chalcopyrite copper iron disulfide
functional: revTPSS
remark: in its own antiferromagnetic order
magnetization M: 0.00 μB per atom

L21 Ru<sub>2</sub>VGe
functional: PBE
magnetization M: 0.25 μB per atom

pyrite-type nickel disulphide [Pa-3]
functional: r2SCAN-L
remark: in its own antiferromagnetic order
magnetization M: 0.00 μB per atom

C14 TaFe<sub>2</sub>
functional: LDA
magnetization M: 0.09 μB per atom

layered perovskite Sr2RuO4 [I4/mmm]
functional: LAK
magnetization M: 0.29 μB per atom

zircon-type ytterbium(III) phosphate
functional: revTPSS
magnetization M: 0.17 μB per atom

kagome Fe<sub>3</sub>Sn<sub>2</sub>
functional: HSEsol
magnetization M: 1.65 μB per atom
lab value: net moment = 1.26 μB/atom (roughly, at 5 K, by magnetometry, on a single crystal)

NiNb2O6 [Pbcn]
functional: PBEsol
remark: in its own antiferromagnetic order
magnetization M: 0.00 μB per atom

A15 Cr<sub>3</sub>Ir
functional: PBE+D3
remark: in its own antiferromagnetic order
magnetization M: 0.00 μB per atom

dicalcium cuprate [Immm]
functional: optB88-vdW
remark: in its own antiferromagnetic order
magnetization M: 0.00 μB per atom

PdCrO<sub>2</sub> [R-3m]
functional: SCAN
remark: in its own antiferromagnetic order
magnetization M: 0.00 μB per atom

zircon-type ytterbium vanadate
functional: HSE06+D3
remark: in its own antiferromagnetic order
magnetization M: 0.00 μB per atom

gadolinium orthoaluminate perovskite
functional: r2SCANh
remark: in its own antiferromagnetic order
magnetization M: 0.00 μB per atom

cubic Laves phase SmRh<sub>2</sub>
functional: LAK
remark: 4f moments left out
magnetization M: 0.00 μB per atom
lab value: saturation moment per atom = 0.177 μB (cubic Laves)

lawrencite (iron dichloride) [R-3m]
functional: optB86b-vdW
remark: in its own antiferromagnetic order
magnetization M: 0.00 μB per atom
lab value: saturation moment per atom = 1.467 μB (single crystal, in a saturating field, 4.2 K, saturation magnetisation above the metamagnetic transition)

titanium(III) oxybromide [Pmmn]
functional: HSE06
remark: in its own antiferromagnetic order
magnetization M: 0.00 μB per atom